Simulation summary

Task: estimate the DFT-r2SCAN result for trigonal CrCsO₆Te [P312, no. 149].
Answer: in-plane electron effective mass m*_ab 27 m_0 and electron effective mass along c 34 m_0

Q: What does r2SCAN+rVV10 give for hexagonal Se₃TeY₄ [P6₃/mmc, no. 194]?
A: The calculated energy gap including spin-orbit interaction is 0.00 eV.

Task: estimate the DFT-r2SCAN result for Hf6CuAs2 [P-62m].
Answer: minimum Hf–Cu interatomic distance 2.58 angstrom and minimum Hf–As interatomic distance 2.81 angstrom

Task: estimate the DFT-HSE06 result for monoclinic CCl₆CsLa₃ [C2/m, no. 12].
Answer: calculated direct band gap 0.86 eV and calculated energy gap including spin-orbit interaction 0.69 eV

Q: What does DFT-r2SCAN give for orthorhombic Ge₅Ho₂Rh₃ [Ibam, no. 72]?
A: The volume per atom is 17.6 Å³/atom.

Task: estimate the r2SCAN+U result for LuVO3 [Pnma].
Answer: effective DOS N_v (T = 300 K) 6.8e+20 cm⁻³, splitting between the top valence band and the next same-spin band 0.00 eV and absolute VBM↑–VBM↓ separation 2.39 eV

Q: What does DFT-r2SCAN give for orthorhombic CuO₈Pu₂Zn [Cmmm, no. 65]?
A: The density-of-states mass of conduction electrons is 1.7 m_0, the CB effective density of states at 300 K is 5.4e+19 cm⁻³, the energy of the next same-spin conduction band above the lowest conduction band is 0.49 eV, the energy of the opposite-spin conduction band minimum above the CBM is 1.13 eV, the valence-band hole effective mass is 2.5 m_0 and the hole density-of-states effective mass is 4.5 m_0.

Q: What does r2SCAN+rVV10 give for Mg2Ga2Se5 [P-3m1]?
A: The dE_g/dP is 62.1 meV/GPa, the calculated change in band gap per unit volumetric strain is -2.36 eV, the calculated volume deformation potential of the minimum direct band gap is -2.36 eV and the bulk modulus is 38.0 GPa.

Q: What does r2SCAN+rVV10 give for Ba3Pd2Sb4 [C2/m]?
A: The absorptive part of the interband relative permittivity at 0.5 eV is 8.2, the absorptive part of the interband relative permittivity at 0.75 eV is 7.3, the absorptive part of the interband relative permittivity at 1 eV is 9.5, the absorptive part of the interband relative permittivity at 1.25 eV is 12, the absorptive part of the interband relative permittivity at 1.5 eV is 17 and the absorptive part of the interband relative permittivity at 2 eV is 14.

Task: estimate the DFT-r2SCAN result for tetragonal AlCa₂Mg₅Zn₂ [P4/mbm, no. 127].
Answer: abs. cross section per particle volume (small sphere in water, 400–700 nm) 18 μm²/μm³ and abs. cross section per particle volume (small sphere in water, 700–1350 nm) 2.2 μm²/μm³

Task: estimate the DFT-r2SCAN result for LaAu2O4 [I41/a].
Answer: calculated energy band gap 0.74 eV

Q: What does DFT-r2SCAN give for orthorhombic Au₂Ba₈InN [Cmmm, no. 65]?
A: The electron occupation of the 5p subshell per indium atom is 3.2, the DOS-weighted average of E − E_F over occupied In 5p states is -0.82 eV, the electron occupation of the 2p subshell per nitrogen atom is 4.8 and the DOS-weighted average of E − E_F over occupied N 2p states is -1.99 eV.

Task: estimate the DFT-r2SCAN result for monoclinic FO₄PZr [C2/c, no. 15].
Answer: electron effective mass along a direction 16° from the reciprocal axis c* 1.4 m_0, electron m* at 16° relative to the a axis 1.7 m_0 and m_e* along b 11 m_0

Q: What does r2SCAN+U give for Bi2Fe2Ga2O9 [Pbam]?
A: The volume per atom is 13.4 Å³/atom.
As measured, it has a volume of 13.39 Å³/atom (diffraction).

Q: What does DFT-HSE06 give for InMoOF2 [P4/mmm]?
A: The calculated energy band gap is 1.31 eV.

Task: estimate the DFT-r2SCAN result for tetragonal BiF₁₁Pd₂ [I4/mcm, no. 140].
Answer: heat of formation -1.71 eV/atom

Q: What does r2SCAN shifted to the HSE06 gap give for RaLa2CoS5 [I4/mcm]?
A: The ordinary-ray index of refraction at a wavelength of 589 nm is 2.59 and the refractive index along the c axis at 589 nm is 2.67.

Q: What does r2SCAN+rVV10 give for tetragonal La₅RhSe₄ [I4/mmm, no. 139]?
A: The rigidity modulus is 34.3 GPa, the E is 88.9 GPa, the Poisson's ratio is 0.29, the ρ is 6.64 g/cm³, the bulk modulus is 71.7 GPa and the elastic anisotropy (universal index) is 1.6.

Task: estimate the DFT-r2SCAN result for tetragonal Ge₄La₂Pd₃Sc [P4̄m2, no. 115].
Answer: average QTAIM atomic volume of La 22.2 Å3, average QTAIM atomic volume of Sc 11.8 Å3, average QTAIM atomic volume of Pd 21.7 Å3 and average QTAIM atomic volume of Ge 20.8 Å3

Task: estimate the r2SCAN+U result for orthorhombic CrO₃Tb.
Answer: electron occupation of the 5d subshell per terbium atom 1.2, occupied Tb 5d band centre relative to the VBM -3.80 eV, electron occupation of the 3d subshell per chromium atom 4.1, occupied Cr 3d band centre relative to the VBM -2.30 eV, electron occupation of the 2p subshell per oxygen atom 5.0 and occupied O 2p band centre relative to the VBM -3.28 eV

Q: What does r2SCAN+rVV10 give for tetragonal CuMnSe₄SnZn [I4̄, no. 82]?
A: The ab-plane hole mass is 0.46 m_0 and the c-axis hole effective mass is 1.1 m_0.

Q: What does DFT-r2SCAN give for hexagonal Ag₃Ca₃PSb₂ [P6̄2m, no. 189]?
A: The stiffness coefficient c11 is 106 GPa, the stiffness coefficient c12 is 38.3 GPa, the stiffness coefficient c13 is 34.4 GPa, the stiffness coefficient c33 is 103 GPa and the stiffness coefficient c44 is 36.0 GPa.

Q: What does r2SCAN+U give for monoclinic F₄SrV [C2/c, no. 15]?
A: The stiffness coefficient c11 is 120 GPa, the stiffness coefficient c12 is 40.0 GPa, the stiffness coefficient c13 is 53.6 GPa, the stiffness coefficient c22 is 90.7 GPa, the stiffness coefficient c23 is 57.0 GPa and the stiffness coefficient c33 is 135 GPa.

Task: estimate the DFT-r2SCAN result for cubic GaIrRuSc [F4̄3m, no. 216].
Answer: absorptive part of the interband relative permittivity at 3 eV 9.6 and absorptive part of the interband relative permittivity at 5 eV 16